- GeAsSe, Al_Ge (site 2 of 2) in a sheet, 1 in 8: r2SCAN+D3(BJ) ionization energy 5.86 eV
- NbS2Br2 (space group P-1), sheet, 2 layers: rev-vdW-DF2 ionization energy 5.70 eV
- low quartz (SiO2), (0001) surface plane, 9.1 Å film: HSE06@PBE ionization energy 9.76 eV; vs lab value: SiO2 (amorphous): ionisation energy 9.4 eV
- 4H-SiC(10-10) surface, 10.7 Å film, hydrogen-capped: PBE+D3(BJ) ionization energy 4.87 eV
- MoSeTe (space group R3m), nanosheet, 3 layers: PBE+rVV10L (remark: doubtful) ionization energy 5.38 eV
- orthorhombic Ag2SO4(010) surface, 11.3 Å film: DFT-LDA ionization energy 6.33 eV
- CuPt-ordered In0.5Al0.5P(11-20) surface (space group R3m), 10.1 Å film: GGA-PBE ionization energy 5.45 eV
- MoSTe (space group Cm), nanosheet, 2 layers: DFT-LDA (remark: doubtful) ionization energy 5.41 eV
- Sr2TiSnO6(100) surface (space group I4/m), 11.2 Å film: GGA-PBEsol ionization energy 6.32 eV
- ordered In0.5Ga0.5N(11-20) surface (space group P3m1), 6.7 Å film: GGA-PBEsol ionization energy 5.54 eV
- In2GaP3(100) surface (space group Imm2), 4.0 Å film: DFT-LDA ionization energy 5.57 eV
- BiSb3Se2Te4(010) surface (space group Cm), 4.2 Å film: GGA-PBE ionization energy 5.10 eV
- Bi3SbSe3Te3, neutral Te vacancy (next to 3 Bi) in a sheet, 20-atom cell: HSE06 hybrid DFT (remark: doubtful) ionization energy 5.00 eV
- chalcopyrite BeSiAs2(110) surface (space group I-42d), 7.5 Å film: LAK ionization energy 5.54 eV
- B1 LiCl(110) surface, 14.3 Å film: revTPSS ionization energy 6.79 eV
- Bi2O2S(101) surface (space group I4/mmm), 11.1 Å film: r2SCAN meta-GGA ionization energy 5.00 eV
- HfSnO4(100) surface (space group Cmmm), 6.8 Å film: MS2 ionization energy 7.82 eV
- MgMnS2(010) surface (space group Cm), 7.3 Å film: GGA-PBE (remark: not the ground state) ionization energy 5.05 eV
- ordered SiAs0.5P0.5, nanosheet: revPBE (remark: doubtful) ionization energy 5.55 eV
- BaAg2S2(11-20) surface (space group P-3m1), 6.5 Å film: PBE0@PBE ionization energy 5.02 eV
- ordered In0.5Al0.5Se, nanosheet: r2SCAN meta-GGA (remark: doubtful) ionization energy 6.48 eV
- ordered Sb2S0.5Se0.5Te2 (space group Pm), nanosheet, 1 layer: HSE06@PBE (remark: doubtful) ionization energy 5.66 eV
- BiAsSeTe2, nanosheet: revTPSS (remark: doubtful) ionization energy 5.60 eV
- HfZrSeS5 (space group Pm), sheet, 2 layers: rev-vdW-DF2 (remark: doubtful) ionization energy 5.79 eV
- tungstenite (WS2) (space group P6_3/mmc), nanosheet, 1 layer: HSE06 hybrid DFT ionization energy 6.07 eV; vs lab value: WS2 (R3m): ionisation energy 5.74 eV (film, 1 layer)
- alpha-GeS, nanosheet, 4 layers: HSE06@PBE ionization energy 5.24 eV; vs lab value: GeS (orthorhombic (GeS-type, Pnma)): ionisation energy 5.7 eV (photoemission)
- chalcopyrite CdGeP2(110) surface, 10.1 Å film: GGA-PBEsol ionization energy 5.40 eV
- wurtzite HgS(10-10) surface, 7.2 Å film: GGA-PBEsol ionization energy 5.50 eV; vs lab value: HgS (phase not stated): ionisation energy 5.9 eV (photoelectric threshold)
- TiGeO4(010) surface (space group Cmmm), 9.6 Å film: GGA-PBEsol ionization energy 7.47 eV
- hexagonal La2O3(0001) surface (space group P-3m1), 6.0 Å film: GGA-PBEsol ionization energy 5.62 eV
- ordered Cd0.5Zn0.5Te(010) surface (space group Cm), 6.6 Å film: GGA-PBEsol ionization energy 5.23 eV
- alpha-quartz GeO2(0001) surface (space group P3_221), 5.7 Å film: r2SCAN+D3(BJ) ionization energy 8.48 eV